Calculated properties

BaCoP2O7 in #2 was studied in r2SCAN meta-GGA, where its maximum local spin moment equals 2.623 Bohr magnetons.
Within HSE06 hybrid DFT, the point defect Mo_Ga in delafossite CuGaO2 in #166 (Mo doping level: 25%) (remark: doubtful: two programs disagree under PBEsol) is found to have a maximum local spin moment of 2.531 Bohr magnetons.
A film with its surfaces parallel to the (110) planes of CrZn4 (~13 Å slab cut parallel to {210} of the cubic parent structure, with Ag occupying the outermost Zn sites) was studied in DFT (PBEsol) (remark: doubtful: the result may have an error that comes from the set-up or the analysis), where its maximum local spin moment equals 3.439 Bohr magnetons.
Within r2SCAN meta-GGA, the U3O8 (10-10) surface in #189 (t_film = 11.7 Å) is found to have a maximum local spin moment of 1.013 Bohr magnetons.
Within r2SCAN meta-GGA, the orthorhombic YCrO3 (001) surface (t_film = 10.4 Å) (remark: not the ground state) is found to have a maximum local spin moment of 2.822 Bohr magnetons.
low-temperature CrI3 was studied in rVV10, where its maximum local spin moment equals 2.978 Bohr magnetons, its MAE per atom (> 0 for easy axis) equals 0.090 meV atom⁻¹, its volumetric magnetocrystalline anisotropy K_mc (positive for easy axis, negative for easy plane) equals 0.420 MJ/m³ and its orbital part of the moment on the most strongly magnetic element equals 0.076 Bohr magnetons. Experimentally, it has an ordered moment of 3 μB (for Cr, 4 K, neutron powder diffraction). Experimentally, CrI3 (P3112) has a magnetic anisotropy constant of 0.31 MJ/m³ (1.5 K, K1).
Within DFT (PBEsol), Sr2FeAlO6 in P4/mmm is found to have a maximum local spin moment of 2.364 Bohr magnetons.
The (11-20) surface of MgSc2MnO6 in R-3 (5.3 Å film) was studied in HSE06 hybrid DFT, where its maximum local spin moment equals 2.650 Bohr magnetons.
The neutral point defect Zn_Te in CaZnTeO5 in #15 (periodic cell with 32 atoms) was studied in r2SCAN meta-GGA, where its maximum local spin moment equals 0.697 Bohr magnetons.
Within DFT (PBEsol), the TiVO4 (010) surface in #11 (t_film = 3.7 Å) is found to have a maximum local spin moment of 0.695 Bohr magnetons.
Ruddlesden-Popper Sr3Mn2O7 was studied in r²SCAN+rVV10 (remark: not the ground state), where its maximum local spin moment equals 2.556 Bohr magnetons.
Within BEEF-vdW, NdNi2B2C in #139 is found to have a maximum local spin moment of 2.964 Bohr magnetons.
the LaCu2F6 (110) surface in #12 (t_film = 7.4 Å) was studied in HSE06 hybrid DFT, where its maximum local spin moment equals 0.571 Bohr magnetons.
Within HSE06 hybrid DFT, the neutral point defect H_i in stillwellite-type SrBPO5 (periodic cell with 24 atoms) (remark: doubtful: differences from other cells or methods may come from unequal k-meshes, smearings or other settings) is found to have a maximum local spin moment of 0.688 Bohr magnetons.
An ultrathin sheet of MnSn2O2Cl2 in #12 (2-layer) was studied in HSEsol (remark: not the ground state), where its maximum local spin moment equals 4.335 Bohr magnetons.
Within HSE06 hybrid DFT, In2MnHf2S6 in #12 is found to have a maximum local spin moment of 4.476 Bohr magnetons.